Calculated properties

With r2SCANh, we obtain for rocksalt SrO a calculated band gap Eg of 4.61 eV. Experimentally, it has a band gap of 5.7 eV.

Calculations on Hf₅NbC₆ (P-3m1, #164) with r2SCAN yield a net magnetic moment μ of 0.00 μB per atom.

With r2SCAN, we obtain for CsSbO₃ (R-3, #148) a ρ of 5.03 g/cm³, a ΔE vs. competing phases of -9 meV per atom and a cohesive energy of 4.06 eV atom⁻¹.

Calculations on La₄Sn₃ (I-43d, #220) with r2SCAN yield a volume per atom of 34.1 A^3/atom.

Calculations on LaNiZn (P-62m, #189) with PBEsol yield a shear modulus of 28 GPa and a Young's modulus E of 76 GPa.

Calculations on SrCu2Ge2 (I4/mmm) with r2SCAN yield a shear modulus of 48 GPa and a Young's modulus E of 120 GPa.

Calculations on a neutral Ti vacancy in Ti3Ru6AlSi2 (C2/m) with r2SCAN yield a change in net spin moment caused by a single vacancy of 0.00 Bohr magnetons.

Calculations on a (001) slab of Rb₃Cr₇O₁₂ (C2/m, #12) with r2SCAN yield an adsorption energy of intact H₂ (r²SCAN) of -0.14 eV.

With r2SCAN+rVV10, we obtain for Ta₃W₂Sb (P4/nmm, #129) a net magnetic moment μ of 0.00 μB per atom.

Calculations on CdZn₂F₆ (P4₂/mnm, #136) with r2SCAN yield a heat of formation of -2.53 eV atom⁻¹.

With r2SCAN+rVV10, we obtain for Mg3Zn11O14 (P3) a shear modulus of 42 GPa and a Young's modulus E of 115 GPa.

With r2SCAN, we obtain for Ba₃BeO₃(O₂) (P2₁/m, #11) a volume per atom of 18.5 A^3/atom.

With r2SCAN, we obtain for Li₃TaO₄ (C2/m, #12) a net magnetic moment μ of 0.00 μB per atom.

With r2SCAN, we obtain for P on S's site in LiLa3SiS7 (P63) an acceptor-related photoluminescence bandwidth (room temperature) of 0.44 eV and a defect Huang-Rhys factor S of 20.2.

With r2SCAN+rVV10, we obtain for Cu₂BeGeS₄ (I-42m, #121) a heat of formation of -0.60 eV atom⁻¹.

With r2SCAN, we obtain for Ti₂BC (Cmcm, #63) a ρ of 4.68 g/cm³, a ΔE vs. competing phases of 34 meV per atom, a cohesive energy of 6.73 eV atom⁻¹ and a DOS at EF of 0.36 per eV per atom.